Calculated properties

Formula  Symmetry  System  Theory  Result  observed
rhombohedral CNNbTa  R3m, #160  +1% biaxial strain in the (10-10) plane  DFT-PBEsol  volume 11.0 Å³/atom  -
cubic barium zirconium tin oxide (Ba2ZrSnO6)  Fm-3m, #225  at 6 GPa  HSE06@PBE  calculated band gap 6.44 eV  BaZr0.5Sn0.5O3 (alloy, Pm-3m) at ambient pressure: band gap = 4.2 eV (UV-vis diffuse reflectance at room temperature)
trigonal As3Ga5InP3  P3m1, #156  at 1.5 GPa  DFT-PBE  electron band mass 0.05 mₑ  -
hexagonal hafnium zirconium titanium nitride (HfZrTiN3)  P-6m2, #187  +1% biaxial strain in the (0001) plane, other dimensions held  DFT-PBE  avg. NN distance rNN 2.238 Å; shortest Ti–neighbor distance in the first coordination shell 2.210 Å; distance from titanium to the furthest atom in its first coordination sphere 2.215 Å  -
trigonal Se  P3121  -  WC  electron band mass 0.24 mₑ  -
cubic yttrium platinum antimonide  F-43m, #216  -  DFT-PBE  mass density 9.306 g/cc; avg. NN distance rNN 2.865 Å; a-axis lattice constant 6.616 Å; average of the 4 shortest interatomic distances from the Y site 2.865 Å  a = 6.532 Å (powder)
monoclinic scandium indium nitride (Sc5InN6)  C2/m, #12  -0.8% biaxial strain in the (001) plane  PET-OMAD-S (machine-learned potential)  volume 11.2 Å³/atom  -
cubic vanadium hafnium silicide (V2HfSi)  Fm-3m, #225  -  PET-OMat-S (machine-learned potential)  shear modulus (VRH average) 32.44 GPa; E_VRH 90.48 GPa; elastic stiffness constant C11 152.3 GPa; elastic stiffness constant C12 138.3 GPa; elastic stiffness constant C44 77.71 GPa; Poisson's ratio (Voigt–Reuss–Hill average) 0.395  -